* FeNbO3 in Cmcm: PBE+U formation energy -2.20 eV/atom
* cubic PtCu in Pm-3m: revPBE (remark: doubtful: it includes the strain energy of another functional's geometry) formation energy -0.08 eV/atom
* hexagonal TiNbCN in P-6m2: r2SCAN formation energy -1.10 eV/atom
* orthorhombic ordered Sn0.5Ge0.5O in Pnma: r²SCAN+rVV10 (remark: doubtful: it includes the strain energy of another functional's geometry) formation energy -1.32 eV/atom
* fluorite-type PbF2, initial space group Aea2: r2SCAN (remark: doubtful: it includes the strain energy of another functional's geometry) formation energy -2.59 eV/atom [experiment: formation enthalpy -675.99 kJ/mol (beta, 298.15 K)]
* tetragonal ordered PbZr0.5Ti0.5O3 in P4/mmm, Pmmm prior to relaxation: LAK formation energy -2.71 eV/atom
* rhombohedral ordered Sc0.8Al0.2N in R-3m: r2SCAN (remark: doubtful: it includes the strain energy of another functional's geometry) formation energy -2.02 eV/atom
* Pt3NiGeSi3 in Pm: LDA (remark: doubtful: it includes the strain energy of another functional's geometry) formation energy -0.63 eV/atom
* triclinic Sn2Sb2Te5 in P-1, P-1 configuration, 39% heteroatomic pairs: PET-MAD-S 1.6 (machine-learned potential) formation energy -0.17 eV/atom
* MnHfO2Br2 in Cmm2: r²SCAN+rVV10 (remark: doubtful: it includes the strain energy of another functional's geometry) formation energy -2.52 eV/atom
* cubic InHF in F-43m: SevenNet-0 (machine-learned potential) formation energy -0.72 eV/atom
* orthorhombic VAlB4 in Pmmm: LAK formation energy -0.36 eV/atom
* rhombohedral La2GeI2 in R-3m: r²SCAN+rVV10 formation energy -1.66 eV/atom
* rhombohedral CaSc2SnO6 in R-3: SevenNet-l3i5 (machine-learned potential) formation energy -2.81 eV/atom
* orthorhombic ordered AlP0.25As0.75 in Pmm2: MACE-MPA-0 (machine-learned potential) formation energy -0.52 eV/atom
* trigonal Ti2Pt3Se10 in P-3m1: PBE (remark: doubtful: it includes the strain energy of another functional's geometry) formation energy -0.64 eV/atom
* tetragonal Cs2PbSnI6 in P4/m: r2SCAN (remark: doubtful: it includes the strain energy of another functional's geometry) formation energy -1.26 eV/atom
* monoclinic ZrTi5N6 in C2/m: PBE formation energy -1.69 eV/atom
* cubic Co2FeAl in Fm-3m: SevenNet-0 (machine-learned potential) formation energy -0.40 eV/atom [experiment: Co2FeAl (alloy, Pm-3m): formation enthalpy -90 kJ/mol (298 K, high-temperature direct synthesis calorimetry)]
* trigonal B2NAs in P3m1: LDA (remark: doubtful: it includes the strain energy of another functional's geometry) formation energy 0.20 eV/atom
* monoclinic ordered Ga0.5Al0.5Sb in Cm, Cm configuration, 39% heteroatomic pairs: SCAN (remark: doubtful: it includes the strain energy of another functional's geometry) formation energy -0.18 eV/atom
* monoclinic MnTi2S2Se2 in C2/m: PBEsol formation energy -1.15 eV/atom
* cubic GeTe: LDA formation energy -0.08 eV/atom [experiment: GeTe (R3m): formation enthalpy -7.8 kcal/mol (298 K)]
* trigonal TaSi5C5Sn in P3: PBE formation energy 0.36 eV/atom